First-principles data

Calculations on trigonal GaIrSe3 in P-3m1 with r2SCAN+rVV10 yield a mean atomic volume of 22.1 Å³ per atom.
With HSE06, we obtain for AgScO2 in P63/mmc a mean atomic volume of 13.8 Å³ per atom.
Calculations on trigonal Hf4V3C3Cl7F in P3m1 with r2SCAN yield a mean atomic volume of 17.9 Å³ per atom.
Calculations on orthorhombic PbSnO4 in P21212 with HSE06 yield a mean atomic volume of 12.6 Å³ per atom.
When TmN (Fm-3m) is measured, the volume is 13.90 Å³/atom (diffraction). Calculations on cubic TmN in Fm-3m with r2SCAN+rVV10 yield a mean atomic volume of 13.6 Å³ per atom.
Calculations on RbMoSbO6 in Ima2 with r2SCAN yield a mean atomic volume of 15.3 Å³ per atom.
Calculations on rhombohedral ScBN2 in R-3m with HSE06 yield a mean atomic volume of 11.7 Å³ per atom.
With r2SCAN, we obtain for Sc6Os6Ge3SiB2 in P-6 a mean atomic volume of 14.7 Å³ per atom.